First-principles data

At the hybrid DFT (HSE06) level, TiSn3S7Se [R3m] (-1% uniaxial strain along [0001]) shows a lattice constant a of 7.454 Å, a lattice constant c of 17.24 Å, a density of 4.248 g/cm³, a mean distance to the nearest neighbour of 2.506 Å, a shortest distance from Sn to its first shell of neighbours of 2.562 Å and a longest distance from Sn to its first shell of neighbours of 2.671 Å.

According to DFT-PBEsol, Co7Ni2Cu [P3m1] (at 8 GPa) has a lattice constant a of 2.429 Å, a lattice constant c of 19.78 Å, a density of 9.748 g/cm³, a mean distance to the nearest neighbour of 2.397 Å, a shortest distance from Cu to its first shell of neighbours of 2.429 Å and a longest distance from Cu to its first shell of neighbours of 2.496 Å.

At the DFT (r2SCAN) level, GaBP₂ [P3m1, #156] shows a lattice constant a of 3.508 Å, a lattice constant c of 11.84 Å, a density of 3.750 g/cm³, a mean distance to the nearest neighbour of 2.100 Å, a shortest distance from Ga to its first shell of neighbours of 2.246 Å and a longest distance from Ga to its first shell of neighbours of 2.345 Å.

According to DFT (r2SCAN), Sc₂SbSe [R-3m, #166] (under biaxial strain of -3.6% in the (11-20) plane) has a lattice constant a of 3.922 Å, a lattice constant c of 19.06 Å, a density of 5.532 g/cm³, a mean distance to the nearest neighbour of 2.704 Å, a shortest distance from Se to its first shell of neighbours of 2.672 Å and a longest distance from Se to its first shell of neighbours of 2.781 Å.

According to DFT (r2SCAN), Pd₃Au₃In₂ [Pmmm, #47] has a lattice constant a of 4.126 Å, a lattice constant b of 4.137 Å, a lattice constant c of 8.007 Å, a density of 13.85 g/cm³, a mean distance to the nearest neighbour of 2.850 Å and a shortest distance from Pd to its first shell of neighbours of 2.823 Å.

According to DFT (r2SCAN), OsGaO₄ [P2₁/c, #14] (under biaxial strain of +0.5% in the (100) plane) has a lattice constant a of 5.447 Å, a lattice constant b of 4.535 Å, a lattice constant c of 5.504 Å, a density of 8.529 g/cm³, a mean distance to the nearest neighbour of 1.941 Å and a shortest distance from Os to its first shell of neighbours of 1.925 Å.

According to DFT (r2SCAN), alpha′-Ag₃In [Pm-3m, #221] has a lattice constant a of 4.191 Å, a density of 9.891 g/cm³ and a mean distance to the nearest neighbour of 2.963 Å. In experiments on it, a = 4.144 Å (diffraction).

According to hybrid DFT (HSE06), BeMg₃S₂Se₂ [R3m, #160] has a lattice constant a of 3.944 Å, a lattice constant c of 39.49 Å, a density of 2.847 g/cm³, a mean distance to the nearest neighbour of 2.376 Å, a shortest distance from Mg to its first shell of neighbours of 2.432 Å and a longest distance from Mg to its first shell of neighbours of 2.547 Å.

At the DFT (r2SCAN) level, Ag₂CuAl₅ [Cmmm, #65] (under biaxial strain of -0.75% in the (010) plane) shows a lattice constant a of 5.521 Å, a lattice constant b of 15.92 Å, a lattice constant c of 2.814 Å, a density of 5.561 g/cm³, a mean distance to the nearest neighbour of 2.731 Å and a shortest distance from Al to its first shell of neighbours of 2.716 Å.

According to DFT (r2SCAN), AgLiMnAsTe₄ [I-4, #82] has a lattice constant a of 6.429 Å, a lattice constant c of 12.13 Å, a density of 5.004 g/cm³ and a mean distance to the nearest neighbour of 2.708 Å.

According to DFT (r2SCAN), Hf₃ZrC₂S₂ [P3m1, #156] has a lattice constant a of 3.386 Å, a lattice constant c of 12.05 Å, a density of 9.920 g/cm³ and a mean distance to the nearest neighbour of 2.380 Å.

At the r²SCAN+D3(BJ) level, C₁₈H₁₄O₂Se₂ [P-1, #2] (under biaxial strain of +0.75% in the (010) plane) shows a lattice constant a of 3.889 Å, a lattice constant b of 10.02 Å, a lattice constant c of 10.87 Å, a density of 1.802 g/cm³, a mean distance to the nearest neighbour of 1.174 Å and a shortest distance from C to its first shell of neighbours of 1.083 Å.

At the DFT (r2SCAN) level, Li2TaBiO6 [R3] shows a lattice constant a of 5.213 Å, a lattice constant c of 14.03 Å, a density of 7.540 g/cm³, a mean distance to the nearest neighbour of 1.976 Å, a shortest distance from Ta to its first shell of neighbours of 1.945 Å and a longest distance from Ta to its first shell of neighbours of 2.037 Å.

According to DFT (r2SCAN), Hf8NiPd [P4/mmm] (-1% uniaxial strain along [110]) has a lattice constant a of 3.164 Å, a lattice constant c of 19.98 Å, a density of 13.22 g/cm³, a mean distance to the nearest neighbour of 2.912 Å, a shortest distance from Hf to its first shell of neighbours of 2.740 Å and a longest distance from Hf to its first shell of neighbours of 3.608 Å.

According to DFT-PBEsol, NbFeAs [P-62m, #189] (remark: not the ground state) has a lattice constant a of 6.191 Å, a lattice constant c of 3.713 Å, a density of 9.042 g/cm³ and a mean distance to the nearest neighbour of 2.446 Å.

According to hybrid DFT (HSE06), SiGeS₄ [I-4, #82] has a lattice constant a of 5.648 Å, a lattice constant c of 8.829 Å, a density of 2.700 g/cm³ and a mean distance to the nearest neighbour of 2.144 Å.

At the DFT (r2SCAN) level, yttrium orthotantalate (YTaO₄) [Cmc2₁, #36] (-3% axial strain in the [001] direction) shows a lattice constant a of 3.879 Å, a lattice constant b of 15.25 Å, a lattice constant c of 5.251 Å, a density of 7.138 g/cm³, a mean distance to the nearest neighbour of 1.995 Å and a shortest distance from Ta to its first shell of neighbours of 1.882 Å. In the lab, unstrained YTaO4 (phase not stated) shows a density of 7.5 g/cm³ (Nb-activated phosphor).

At the DFT (r2SCAN) level, Co₃NiGe₄ [C2/m, #12] shows a lattice constant a of 11.65 Å, a lattice constant b of 3.766 Å, a lattice constant c of 4.838 Å, a density of 8.383 g/cm³, a mean distance to the nearest neighbour of 2.376 Å and a β of the conventional cell of 101.0 °.

According to DFT (r2SCAN), CoNiCu₄Al₄ [Cm, #8] (pressurized to 1.5 GPa) has a lattice constant a of 11.54 Å, a lattice constant b of 3.997 Å, a lattice constant c of 6.638 Å, a density of 6.219 g/cm³, a mean distance to the nearest neighbour of 2.393 Å and a shortest distance from Al to its first shell of neighbours of 2.287 Å.

At the DFT (r2SCAN) level, B2 CoGa [Pm-3m, #221] (under biaxial strain of +0.75% in the (111) plane) shows a lattice constant a of 2.854 Å, a density of 9.193 g/cm³, a mean distance to the nearest neighbour of 2.451 Å, a shortest distance from Ga to its first shell of neighbours of 2.451 Å, a longest distance from Ga to its first shell of neighbours of 2.478 Å and a strain normal to the (111) plane of -0.485 %. In the lab, unstrained CoGa (CsCl type, Pm-3m) shows a = 2.88 Å.

At the DFT (r2SCAN) level, SnSi3O8 [Immm] (-1.5% uniaxial strain along [100]) shows a lattice constant a of 5.561 Å, a lattice constant b of 6.075 Å, a lattice constant c of 6.272 Å, a density of 5.188 g/cm³, a mean distance to the nearest neighbour of 1.787 Å and a shortest distance from Si to its first shell of neighbours of 1.746 Å.

According to r²SCAN+D3(BJ), C12H12Br2Cl2CuN2 [P-1] has a lattice constant a of 6.141 Å, a lattice constant b of 7.288 Å, a lattice constant c of 9.450 Å, a density of 2.152 g/cm³ and a mean distance to the nearest neighbour of 1.293 Å. Experiment gives C12H12Br2Cl2CuN2 (P-1) a = 6.095, b = 7.472, c = 9.565 Å (single crystal, 111 K, single-crystal X-ray diffraction, on the paper's own axes).

At the DFT-PBEsol level, CrFe₂Ni₅ [I4/mmm, #139] (under biaxial strain of -3% in the (001) plane) (remark: doubtful) shows a lattice constant a of 4.777 Å, a lattice constant c of 7.298 Å, a density of 9.116 g/cm³, a mean distance to the nearest neighbour of 2.389 Å, a shortest distance from Fe to its first shell of neighbours of 2.389 Å and a longest distance from Fe to its first shell of neighbours of 2.486 Å.

At the r²SCAN+D3(BJ) level, C2H6Hg [P21/c] (at 1 GPa) shows a lattice constant a of 3.741 Å, a density of 4.372 g/cm³, a mean distance to the nearest neighbour of 1.202 Å, a shortest distance from Hg to its first shell of neighbours of 2.101 Å, a longest distance from Hg to its first shell of neighbours of 2.101 Å and a change in volume of -8.407 %.

According to r²SCAN+D3(BJ), HfPtS₄ [P1, #1] (pressurized to 1.5 GPa) has a lattice constant a of 6.688 Å, a lattice constant b of 6.881 Å, a lattice constant c of 10.92 Å, a density of 6.990 g/cm³, a mean distance to the nearest neighbour of 2.419 Å and a shortest distance from Hf to its first shell of neighbours of 2.454 Å.

According to hybrid DFT (HSE06), Mg2CdZnTe4 [Cm] (-0.5% uniaxial strain along [001]) has a lattice constant a of 16.78 Å, a lattice constant b of 4.531 Å, a lattice constant c of 7.804 Å, a density of 4.658 g/cm³, a mean distance to the nearest neighbour of 2.735 Å and a shortest distance from Te to its first shell of neighbours of 2.682 Å.

According to DFT-PBEsol, Rb₂CsNbO₄ [Fmm2, #42] has a lattice constant a of 8.714 Å, a lattice constant b of 8.716 Å, a lattice constant c of 10.29 Å, a density of 3.917 g/cm³ and a mean distance to the nearest neighbour of 2.217 Å.

According to r²SCAN+D3(BJ), AgNCO [Cmcm, #63] (pressurized to 4 GPa) has a lattice constant a of 3.199 Å, a lattice constant b of 11.14 Å, a lattice constant c of 5.743 Å, a density of 4.864 g/cm³, a mean distance to the nearest neighbour of 1.433 Å and a shortest distance from O to its first shell of neighbours of 1.241 Å. Measurements on AgNCO (Cmcm) find a = 3.88, b = 10.752, c = 5.804 Å (crystal structure redetermination, on the paper's own axes). Measurements on AgNCO (orthorhombic, Cmcm) at ambient pressure find a density of 4.107 g/cm³ (single crystal, X-ray density, X-ray diffraction).

At the hybrid DFT (HSE06) level, ScAl2Ga2N5 [I-4m2] (+0.5% biaxial strain in the (001) plane) shows a lattice constant a of 3.208 Å, a lattice constant c of 22.54 Å, a density of 4.417 g/cm³, a mean distance to the nearest neighbour of 1.940 Å, a shortest distance from Sc to its first shell of neighbours of 2.070 Å and a longest distance from Sc to its first shell of neighbours of 2.070 Å.

At the DFT-PBEsol level, Cr₃Al₄ [I4/mmm, #139] (under biaxial strain of -1.6% in the (001) plane) shows a lattice constant a of 2.943 Å, a lattice constant c of 21.09 Å, a density of 4.798 g/cm³, a mean distance to the nearest neighbour of 2.501 Å, a shortest distance from Cr to its first shell of neighbours of 2.407 Å and a longest distance from Cr to its first shell of neighbours of 2.667 Å.

At the DFT (r2SCAN) level, D1a TiCu₄ (under biaxial strain of +4.5% in the (001) plane) shows a lattice constant a of 6.066 Å, a lattice constant c of 3.404 Å, a density of 8.010 g/cm³, a mean distance to the nearest neighbour of 2.548 Å, a shortest distance from Ti to its first shell of neighbours of 2.591 Å and a longest distance from Ti to its first shell of neighbours of 2.675 Å. As measured, unstrained TiCu4 (α, D1a, MoNi4 type, I4/m) has a = 5.84, c = 3.62 Å.

At the DFT-PBEsol level, Ni₃Cu₄ [R3m, #160] shows a lattice constant a of 2.480 Å, a lattice constant c of 42.78 Å, a density of 9.404 g/cm³ and a mean distance to the nearest neighbour of 2.468 Å.